Q: What does SCAN give for W₂AlN₃ (Immm, #71) (at 16 GPa)?
A: The computed energy band gap is 0.0 eV.

In the lab, unstrained PbF2 (Fm-3m) shows a band gap of 5.84 eV (298 K, reflectance).
Q: What does GW (G0W0@PBE) give for β-lead difluoride (-2.4% biaxial strain in the (001) plane)?
A: The computed energy band gap is 6.1 eV.

Q: What does GGA-PBEsol give for Sn₂Mo₂N₅F₅ (Pm, #6)?
A: The computed energy band gap is 0.2 eV.

Q: What does DFT-LDA give for CrHfCN (P4/mmm, #123)?
A: The computed energy band gap is 0.0 eV.

Task: estimate the r²SCAN result for WTiSeTe3 (P3m1) (at 1 GPa).
Answer: computed energy band gap 0.0 eV

Q: What does SCAN give for Sc₃Ga₂N₅ (R-3m, #166) (on the lattice of Sc3In2N5)?
A: The computed energy band gap is 1.4 eV.

Task: estimate the GW (G0W0@PBE) result for Pb₂SnTiO₆ (P4mm, #99).
Answer: computed energy band gap 2.4 eV

Experimentally, unstrained GeS (Pnma) has a band gap of 1.7 eV (approximate value).
Q: What does HSE06@PBE give for orthorhombic GeS (Pnma) (+2% uniaxial strain along [001])?
A: The computed energy band gap is 1.7 eV.

Q: What does GGA-PBE give for a sheet of Bi₂Sb₄Se₆Te₃ (-2.4% biaxial strain in its plane)?
A: The computed energy band gap is 1.0 eV.

Q: What does GGA-PBEsol give for SnGe₂Te₃ (P4/mmm, #123)?
A: The computed energy band gap is 0.0 eV.

Q: What does HSE06@PBE give for MgHgSe2 (P3m1) (-1.5% uniaxial strain along [1-100])?
A: The computed energy band gap is 1.1 eV.

Q: What does DFT-LDA give for ZrGeSi2O8 (C2/m) (+0.8% biaxial strain in the (001) plane)?
A: The computed energy band gap is 2.8 eV.